First-principles data

| Crystal | Symmetry | System | Functional | Remark | Result | experiment |
|---|---|---|---|---|---|---|
| L12 Pt₃Ag | #221 | +2% uniaxial strain along [110] | PET-OMat-S (machine-learned potential) | - | lowest optical phonon at the zone centre (negative if imaginary) 102.5 cm⁻¹ | - |
| HfNbN₂ | #187 | 3 + 3 superlattice | GGA-PBEsol | - | volume 10.9 Å³/atom | - |
| RbLiZnS₂ | #15 | - | r²SCAN | - | lowest optical phonon at the zone centre (negative if imaginary) 40.48 cm⁻¹; mean electronic relative permittivity 4.011; long-wavelength refractive index (mean over directions) 2.003 | - |
| ZrS₂ | #186 | - | MACE-MPA-0+D3(BJ) (machine-learned potential) | without LO-TO splitting | top optical phonon 322 cm-1 | ZrS2 (P-3m1): highest zone-centre phonon = 335 cm⁻¹ (Raman at room temperature) |